When CdZn₂BiSb (space group P3̄m1) (SL with (m, n) = (2, 2)) is calculated with DFT-r2SCAN, the volume is 25.1 Å³ per atom.

We ran PET-OMat-S (machine-learned potential) on indium bismuthide (space group P2₁/m) (SL with (m, n) = (2, 2)) (remark: doubtful: it relaxed to a cell whose proportions differ from the given one's by over 8%) and found that its volume is 31.4 Å³ per atom. When InBi (P4/nmm) is measured, the volume is 29.88 Å³/atom (diffraction).

We ran PET-OMat-S (machine-learned potential) on NbMnFe (space group Imma) and found that its volume is 13.1 Å³ per atom.

We ran DFT-r2SCAN on Rb₂AgAuC₄ (space group P4̄m2) (SL with (m, n) = (2, 2)) and found that its volume is 26.8 Å³ per atom.

We ran DFT-r2SCAN on LaCuAuGaGe (space group Imm2) (SL with (m, n) = (1, 1)) and found that its volume is 19.6 Å³ per atom.

When LaPrS2Cl2 (space group P4mm) (1 + 1 superlattice) is calculated with PET-OMat-S (machine-learned potential), the volume is 23.6 Å³ per atom.

We ran DFT-PBEsol on CdHgSn₂Se₂ (space group Pmma) (SL with (m, n) = (2, 2)) and found that its volume is 25.3 Å³ per atom.

When WPtRhCo (space group Ama2) (1 + 1 superlattice) is calculated with DFT-PBEsol, the volume is 13.5 Å³ per atom.

We ran DFT-HSE06 on LiNbFePb (space group F4̄3m) and found that its volume is 14.6 Å³ per atom.

We ran DFT-PBEsol on Nb₂SiB (space group P6₃/mmc) and found that its volume is 14.2 Å³ per atom.

When CuSF (space group C2/m) is calculated with r²SCAN+D3(BJ), the volume is 14.3 Å³ per atom.

We ran rev-vdW-DF2 on ZrSnPt₂S₂Se₆ (space group Pm) (SL with (m, n) = (1, 1)) and found that its volume is 22.9 Å³ per atom.

We ran SevenNet-0 (machine-learned potential) on BaSrZr₂As₄ (space group P6̄m2) (SL with (m, n) = (1, 1)) and found that its volume is 26.4 Å³ per atom.

When TaPtSe₄ (space group P3̄m1) (SL with (m, n) = (1, 1)) is calculated with rev-vdW-DF2, the volume is 22.2 Å³ per atom.

When Zr₂Al₃ (space group Fdd2) is calculated with DFT-r2SCAN, the volume is 18.6 Å³ per atom.

When CaCoAuGe₂ (space group I4̄m2) is calculated with DFT-HSE06 (remark: doubtful), the volume is 19.1 Å³ per atom.